rutile-type SiO2 by r²SCAN => ρ 4.269 g/cm3, average nearest-neighbor distance 1.760 angstrom, unit-cell parameter a 4.185 angstrom, lattice parameter c 2.669 angstrom, average distance from the Si site to its 6 nearest neighbors 1.777 angstrom [measured: density = 4.3 g/cm³ (stishovite, approximate value), a = 4.178 Å (stishovite, 296 K, X-ray diffraction)]
pyrochlore Sn2La2O7, -1.5% (001) biaxial strain by PET-MAD-S 1.6+D3(BJ) (machine-learned potential) => atomic volume 13.7 A^3/atom
TiZrO4 (I-4m2), (001) in-plane biaxial strain of +4.5%, no out-of-plane cell relaxation by PET-OMat-S (machine-learned potential) => strain energy 62.23 meV/atom, mean in-plane stress σ∥ (positive = tensile) 14.96 GPa
Ti3Ni3Al2 (Pm), -1% biaxial strain in the (001) plane by LDA => DOS within ~0.2 eV of EF 0.863 states/eV per atom
Mn (I4/mmm), under 6 GPa pressure by MEAM (force field) => atomic volume 12.0 A^3/atom [measured: Mn (I-43m) at ambient pressure: volume = 12.20 Å³/atom (diffraction)]
ZnGaInO4 (R3m), +1.5% (0001) biaxial strain by PBE+D3(BJ) => effective mass of electrons 0.17 m₀ [measured: unstrained ZnGaInO4 (amorphous): electron mass = 0.34 m_e]
Hf2ZrTi2N5 (Cm) by GGA-PBE => unit-cell parameter a 9.945 angstrom, cell parameter along the b axis 4.456 angstrom, lattice parameter c 7.039 angstrom, ρ 9.232 g/cm3, average nearest-neighbor distance 2.189 angstrom, conventional unit-cell parameter β 134.9 °
Mg2TiGeO6 (R3), +1.2% biaxial strain in the (0001) plane by GGA-PBEsol (remark: doubtful) => harmonic mean of the directional hole effective masses 1.248 m₀
WMnScO6 (C2/c) by PBE+U => net magnetization 0.44 μB/atom
CuAuTi2Si4 (P-4m2), under 15 GPa pressure by GGA-PBEsol => volumetric strain -8.294 %
Ti4MoN5 (P-6m2), on the lattice of W4MoN5 by r²SCAN => DOS within ~0.2 eV of EF 0.772 states/eV per atom
Hf2TiS6, sheet, +1% biaxial strain in its plane by HSE => CBM depth below vacuum 5.23 eV
δ′-Ti2N, +1.5% (001) biaxial strain by GFN1-xTB (tight binding) => atomic volume 12.4 A^3/atom [measured: unstrained Ti2N (I41/amd): volume = 12.58 Å³/atom (diffraction)]
Bi2Te3, 2D form, strained +1% along both in-plane axes by GGA-PBE (remark: without LO-TO splitting) => highest Γ-point phonon frequency 138 1/cm
TiMnO3-II, under 2 GPa pressure by MACE-MPA-0 (machine-learned potential) => atomic volume 11.3 A^3/atom [measured: TiMnO3 (R-3) at ambient pressure: volume = 10.89 Å³/atom (diffraction)]
AlGa4PAs4 (R3m), +2% (0001) biaxial strain by GFN1-xTB (tight binding) => atomic volume 23.9 A^3/atom